According to DFT-r2SCAN, ordered Ga0.5Al0.5Sb0.625As0.375 [P3m1] has an a-axis length of 4.214 Å, a lattice parameter c of 27.80 Å, a mass per unit volume of 4.739 g/cm3, an average nearest-neighbor distance ⟨d_NN⟩ of 2.559 Å, a shortest As nearest-neighbour distance of 2.470 Å and a distance from As to its farthest first-shell neighbor of 2.548 Å. At the DFT-r2SCAN level, PbFe4As10O22 [P-1] (-0.5% biaxial strain in the (001) plane) (remark: not the ground state) shows a magnetic moment of 0.54 μ_B/atom. At the DFT-PBEsol level, RuSn2 [I4/mcm] shows a near-Fermi-level density of states (DOS, window half-width ≈ 0.4 eV) of 0.681 states/eV per atom, a Voigt–Reuss–Hill shear modulus of 69.35 GPa, a Young's modulus (Voigt–Reuss–Hill average) of 178.0 GPa, an elastic stiffness constant C11 of 235.3 GPa, an elastic stiffness constant C12 of 89.34 GPa and an elastic stiffness constant C13 of 89.52 GPa. At the OFR2 level, Tl2SiSTe2 [I4mm] (remark: doubtful) shows a near-Fermi-level density of states (DOS, window half-width ≈ 0.2 eV) of 0.269 states/eV per atom. At the HISS level, A15 niobium-tin (+2.4% uniaxial strain along [001], other dimensions held) shows a near-Fermi-level density of states (DOS, window half-width ≈ 0.2 eV) of 0.883 states/eV per atom, a strain energy of 4.133 meV per atom and a longitudinal stress in uniaxial tension (+) or compression (−) of 5.367 GPa. At the B3LYP level, AlBiLa2O6 [I4/m] shows a calculated lowest direct bandgap of 4.242 eV and a median ħω of optical transitions of 8.947 eV. At the r²SCAN+D3(BJ) level, PdPt2Se6 [P-31m] (P-31m order with 33% unlike pairs) shows a calculated band gap E_g of 0.00 eV. According to OFR2, TiNi [P31m] (at 4 GPa) has a near-Fermi-level density of states (DOS, window half-width ≈ 0.4 eV) of 0.980 states/eV per atom, a spin polarisation of the electronic states near the Fermi level of 18.24 % and a maximum atom-resolved spin moment of 0.340 μ_B. According to DFT-HSE06, Al8Ni2Nb [Immm] (+4.5% biaxial strain in the (100) plane, other dimensions held) has a calculated band gap E_g of 0.00 eV. According to DFT-HSE06, In2CaSiO6 [Cc] has a mass per unit volume of 4.972 g/cm3, an average nearest-neighbor distance ⟨d_NN⟩ of 1.891 Å, an a-axis length of 10.76 Å, a lattice constant b of 9.178 Å, a lattice parameter c of 5.590 Å and a conventional unit cell angle β of 107.7 °. According to DFT-HSE06, MnP-type PdGe [Pnma] has an atomic volume of 16.0 Å³ per atom. Measurements on it find a volume of 15.75 Å³/atom (diffraction). At the DFT-HSE06 level, HfSrBaS4 [Cmmm] (+1% biaxial strain in the (001) plane, other dimensions held) (remark: doubtful) shows an electron effective mass of 0.27 mₑ. At the DFT-PBEsol level, PtAl5 [P-3m1] shows a bulk modulus K of 104 GPa. At the OFR2 level, CuNi6Ru [P4/mmm] shows a near-Fermi-level density of states (DOS, window half-width ≈ 0.2 eV) of 1.412 states/eV per atom, a spin polarisation of the electronic states near the Fermi level of -15.27 % and a maximum atom-resolved spin moment of 0.742 μ_B. At the DFT-r2SCAN level, In2Al3P5 [R3m] (-0.75% biaxial strain in the (10-10) plane) shows a hole effective mass (harmonic mean over directions) of 0.357 mₑ, a strain energy of 1.316 meV per atom and an average in-plane stress (tensile positive) of -1.223 GPa. According to PBEsol+SOC, PtRu6Rh [P-6m2] (on the lattice of RhCo6Pt) has a near-Fermi-level density of states (DOS, window half-width ≈ 0.2 eV) of 0.787 states/eV per atom. At the DFT-r2SCAN level, TlNiF3 [Pm-3m] (on the lattice of TlPdF3) shows a Poisson's ratio (Voigt–Reuss–Hill average) of 0.264, a longitudinal sound velocity v_l (polycrystalline) of 3.419 km s⁻¹, a shear sound speed (polycrystalline) of 1.937 km s⁻¹ and a Θ_D (elastic) of 256.6 K. At the DFT (LDA) level, AlHg7 [Fm-3m] shows a near-Fermi-level density of states (DOS, window half-width ≈ 0.2 eV) of 0.272 states/eV per atom. According to DFT-PBEsol, AuCu3Pd [Cm] (at 8 GPa) has an atomic volume of 12.7 Å³ per atom. At the DFT-HSE06 level, Mo5NbW4 [P4/mmm] (remark: doubtful: it includes the strain energy of another functional's geometry) shows an E_f of -0.06 eV/atom. According to DFT (LDA), CaSrGeO4 [Cmcm] has a calculated band gap E_g of 2.86 eV. At the SevenNet-0 (machine-learned potential) level, Ca4Mn3Zn [Pmm2] (remark: doubtful: it relaxed to a cell whose proportions differ from the given one's by over 8%; without LO-TO splitting) shows a highest optical phonon frequency at Γ of 178 cm-1. According to DFT-PBEsol, ordered Al0.5Ga0.5N [P3m1] (at 3 GPa) has an atomic volume of 10.8 Å³ per atom. At the DFT-r2SCAN level, ordered Mg0.2Cd0.8Te [R3m] shows an atomic volume of 35.0 Å³ per atom. At the WC level, MgZn3S2Se2 [Fmm2] shows a calculated band gap E_g of 1.66 eV. At the DFT-r2SCAN level, Ni7LaO12 [Im-3] (at 3 GPa) shows an a-axis length of 7.177 Å, a mass per unit volume of 6.663 g/cm3, an average nearest-neighbor distance ⟨d_NN⟩ of 1.905 Å, a shortest La nearest-neighbour distance of 2.589 Å, a distance from La to its farthest first-shell neighbor of 2.589 Å and a dilatation ΔV/V of -1.331 %. According to DFT (LDA), TaTi5Sb2 [P-4m2] (remark: doubtful: the average over energy may be far from the value at the Fermi level itself, and can even change the other way) has a near-Fermi-level density of states (DOS, window half-width ≈ 0.2 eV) of 1.615 states/eV per atom. According to vdW-DF3-opt1, Pt6Zr2B [Fm-3m] has an atomic volume of 15.5 Å³ per atom. According to HSE06+D3, C14H12Br4 [P-1] has an a-axis length of 6.702 Å, a lattice constant b of 7.245 Å, a lattice parameter c of 8.782 Å, a mass per unit volume of 2.185 g/cm3, an average nearest-neighbor distance ⟨d_NN⟩ of 1.264 Å and a shortest H nearest-neighbour distance of 1.085 Å. When it is measured, a = 6.614, b = 7.177, c = 8.776 Å (single crystal, 100 K, single-crystal X-ray diffraction, on the paper's own axes). At the r²SCAN+rVV10 level, AlRuTi [Amm2] (+1.5% uniaxial strain along [001]) shows a near-Fermi-level density of states (DOS, window half-width ≈ 0.4 eV) of 0.930 states/eV per atom. At the DFT-HSE06 level, Sn8PtNi7 [P-3m1] shows an E_f of -0.33 eV/atom. According to EAM (force field), Ti5Co4Pt [P4/mmm] (remark: doubtful: it relaxed to a cell whose proportions differ from the given one's by over 8%) has a minimum optical phonon frequency ω_min at the Γ point (imaginary modes negative) of 58.04 cm-1.